Crystal & Space group & Case & observed & Theory & Remark & Result \\
\hline
In₂AlAs₃ & P3m1 & at the lattice parameters of In₂AlP₃ & - & GLLB-SC & - & calculated electronic band gap 1.57 eV \\
tetragonal rutile tin dioxide & - & ε_biax = -1% in the (110) plane & unstrained SnO2 (P42/mnm): band gap 3.5 eV (approximate) & HSEsol & - & calculated electronic band gap 2.98 eV \\
GaAlN2 & Pmc21 & -2% uniaxial strain along [010] & - & GGA-PBE & - & calculated smallest direct gap 2.863 eV \\
Fe5Co4Ni & R-3m & +2.25% biaxial strain in the (0001) plane, other dimensions held & - & EAM (force field) & - & strain energy Es 14.59 meV atom⁻¹; mean biaxial stress (tension positive) 8.659 GPa \\
platinum & Fm3̄m & at p = 6 GPa & Pt (Fm-3m) at ambient pressure: volume 15.08 Å³/atom (diffraction) & GGA-PBEsol & - & volume per atom 14.8 Å³ per atom \\
Na₄CuPdF₈ & P1̄ & ε_biax = +1.2% in the (001) plane & - & GGA-PBEsol & - & net spin moment 0.07 μB per atom \\
NaH & Fm-3m & +1.2% uniaxial strain along [001] & - & PBE+D3(BJ) & - & CBM effective mass 0.47 m0 \\
RuVCN & P3m1 & - & - & GGA-PBEsol & - & electronic DOS in a window of about ±0.2 eV centered on the Fermi energy 0.510 states/eV per atom \\
SrV2P4O14 & P-1 & +0.75% uniaxial strain along [010] & - & GGA-PBEsol & - & longest V–X distance (X = first-shell neighbor) 2.087 Å; mean transverse normal strain -0.326 % \\
PbCdTe2 & P3m1 & - & - & PET-OMAD-S (machine-learned potential) & without LO-TO splitting & highest-frequency Γ mode without LO–TO splitting 143 cm^-1 \\
Ba₂Hf₂P₃F₃ & P6̄m2 & - & - & GGA-PBEsol & - & ρ 5.919 g/cm3; mean distance to the closest neighbouring atom 2.528 Å; unit-cell edge length a 6.534 Å; unit cell dimension c 5.929 Å; mean bond length between the F site and its 2 nearest neighbours 2.236 Å \\
CsCl-type PdMg & Pm3̄m & - & - & GGA-PBEsol & - & electronic DOS in a window of about ±0.2 eV centered on the Fermi energy 0.453 states/eV per atom; average vF 7.840 10⁵ m/s \\
VSnSe₄ & P2/m & -4.5% axial strain along [010] at fixed cross-section & - & PBE+rVV10L & - & electronic DOS in a window of about ±0.4 eV centered on the Fermi energy 0.515 states/eV per atom; largest atomic spin magnetic moment 1.012 Bohr magnetons \\
ScInGa2O6 & R3 & - & - & GGA-PBE & - & harmonic average of the effective mass of holes over crystal directions 1.985 m0; Hill shear modulus 73.48 GPa; Young's modulus (Voigt–Reuss–Hill average) 193.6 GPa; C11 303.6 GPa; C12 147.0 GPa \\
ordered Ge₀.₆₂₅Si₀.₃₇₅ & P3m1 & +1.6% [11̄00] uniaxial strain & - & Tersoff (force field) & - & volume per atom 21.8 Å³ per atom \\
BaTaS₃ & P6₃/mmc & - & a = 6.826, c = 5.776 Å (2H-BaNiO3 type), density 5.8 g/cm³ (hexagonal, BaVS3 type) & GGA-PBEsol & - & unit-cell edge length a 6.780 Å; unit cell dimension c 5.637 Å; ρ 6.133 g/cm3; mean distance to the closest neighbouring atom 2.654 Å \\